Simulation summary

When Nb5TaN6 in P-62m is calculated with RPBE, the density of states within about 0.4 eV of the Fermi level is 0.113 states/eV per atom. When the (101) surface of AuAg in P4/mmm (14.1 Å thin film) is calculated with DFT-PBE, the density of states within about 0.2 eV of the Fermi level is 0.260 states/eV per atom. We ran DFT-PBE on the V_Cu^0 defect in Cu2LiRbTe2 in P-3m1 (supercell size: 24 atoms) and found that its mean outward shift of the defect site's first shell of neighbours is -0.130 Å and its largest shift of a host atom is 0.315 Å. When the (0001) surface of SnNi3 in P63/mmc (4.3 Å thin film) is calculated with DFT-PBE, the work function is 4.66 eV. We ran AM05 on cadmium(II) selenide in Fm-3m (remark: doubtful) and found that its density of states within about 0.2 eV of the Fermi level is 0.163 states/eV per atom. When the (010) surface of AlGaSb2 in Cm (11.2 Å thin film) is calculated with DFT-PBE, the density of states within about 0.2 eV of the Fermi level is 0.307 states/eV per atom. When the (11-20) surface of SnPbSeTe in R3m (8.8 Å thin film) is calculated with HSE06@PBE, the ionization energy is 4.82 eV. We ran DFT-PBEsol on a neutral Al-on-Pt antisite (site 4 of 4) in Pt10GaAlP2 in Pmmm (28-atom cell, from the pure elements) and found that its defect formation energy is 0.07 eV. When In2PSb in R3m is calculated with SevenNet-0 (machine-learned potential), the elastic constant C44 is 9.77 GPa, the Poisson's ratio (Hill average) is 0.360, the Vickers hardness (empirical estimate) is 1.784 GPa, the longitudinal speed of sound in a polycrystal is 3.270 km/s, the transverse speed of sound in a polycrystal is 1.528 km/s and the elastic Debye temperature is 162.4 K. We ran revPBE on the (001) surface of platinum disulphide in Pnnm (5.5 Å thin film) and found that its calculated band gap is 0.00 eV. Measurements on bulk PtS2 (P-3m1) find a band gap of 0.95 eV (layer-type structure). When Al5Ga3Sb7As in P1 is calculated with DFT-r2SCAN, the volume is 28.5 Å³/atom. When the (10-10) surface of α-Zr in P63/mmc (11.0 Å film) is calculated with DFT (LDA), the density of states within about 0.2 eV of the Fermi level is 1.382 states/eV per atom. We ran PET-MAD-S 1.6 (machine-learned potential) on In2Ga3P5 in Cm and found that its energy of formation is -0.44 eV/atom. We ran rSCAN on the (111) surface of β-lead difluoride (13.8 Å thin film) (remark: doubtful: it includes the strain energy of another functional's geometry) and found that its surface energy is 0.27 J/m2. When the (10-10) surface of Hf2CrN3 in P-3m1 (11.0 Å film) is calculated with DFT-PBE, the surface energy is 2.47 J/m2. We ran DFT-PBEsol on the (110) surface of rock-salt thallous bromide in Fm-3m (4.6 Å thin film) and found that its electron affinity is 2.33 eV. We ran optB88-vdW on a (0001) film of Ru (about 11 Å thick) and found that its density of states within about 0.2 eV of the Fermi level is 1.173 states/eV per atom. When the (100) surface of bismuth orthophosphate in Cmcm (10.5 Å thin film) is calculated with DFT-r2SCAN, the surface energy is 0.51 J/m2. We ran r2SCAN+D3(BJ)-ATM on the (11-20) surface of ZnCdSe2 in P3m1 (10.3 Å thin film) and found that its ionization energy is 5.99 eV. When InScO3 in R32 is calculated with DFT (LDA), the hole mass (harmonic mean over directions) is 1.413 m_e. We ran AM05 on the (010) surface of CrTaHfN3 in Imm2 (8.7 Å thin film) and found that its work function is 2.77 eV. When Al2Ga2AsPSb2 in Pm is calculated with DFT-r2SCAN, the calculated widest gap near the Fermi level is 0.220 eV and the calculated gap between filled and empty levels is 0.220 eV. We ran MACE-MPA-0+D3(BJ) (machine-learned potential) on ScBiSe2Te in R3m and found that its energy of formation is -0.90 eV/atom. We ran DFT-r2SCAN on V3TiO8 in Cm and found that its density of states within about 0.4 eV of the Fermi level is 0.282 states/eV per atom, its spin polarisation near the Fermi level is 99.79 % and its largest spin moment on one atom is 1.029 μB. When In3P2As in I4/mmm is calculated with DFT-PBEsol, the density of states within about 0.4 eV of the Fermi level is 0.469 states/eV per atom. When the (010) surface of Cr3VB3C in Amm2 (5.9 Å thin film) is calculated with DFT-PBEsol (remark: doubtful), the calculated band gap is 0.00 eV. We ran EAM (force field) on the (001) surface of Ni2Pd in C2/c (10.5 Å thin film) and found that its surface energy is 1.56 J/m2. We ran PBE0 on the Cr_Ni defect (site 3 of 3) in Ni3Pd3Rb4S8 in C2 (1 out of 6) and found that its calculated widest gap near the Fermi level is 2.579 eV, its calculated gap between filled and empty levels is 2.579 eV, its net spin moment of the cell is 4 μB and its largest spin moment on one atom is 3.306 μB. When hexagonal molybdenum monophosphide is calculated with MACE-MPA-0 (machine-learned potential), the volume is 14.2 Å³/atom. As measured, MoP (P-6m2) has a volume of 14.35 Å³/atom (diffraction). We ran SevenNet-l3i5 (machine-learned potential) on SiGeO4 in C2221 and found that its volume is 15.4 Å³/atom. When SnSO in Pna21 is calculated with DFT-PBE, the volume is 18.4 Å³/atom. When Cs3Rb3O2Br2 in Fmmm is calculated with MACE-MPA-0 (machine-learned potential), the bulk modulus is 19 GPa.